Benchmark for CaCuSi4O10 (P4/ncc)

### Density
| source | value | notes |
|---|---|---|
| r2SCAN+U | 3.08 g/cm³ | calculated |
| r²SCAN | 3.09 g/cm³ | calculated |
| experiment | 3.08 g/cm³ | cuprorivaite |
| experiment | 3.04 g/cm³ | tetragonal |
| experiment | 3.09 g/cm³ | cuprorivaite, synthetic, from X-ray cell |

### Volume
| source | value | notes |
|---|---|---|
| r2SCAN+U | 12.65 Å³/atom | calculated |
| r²SCAN | 12.64 Å³/atom | calculated |
| experiment | 12.59 Å³/atom | 298 K, diffraction |
| experiment | 12.60 Å³/atom | diffraction |
| experiment | 12.68 Å³/atom | diffraction |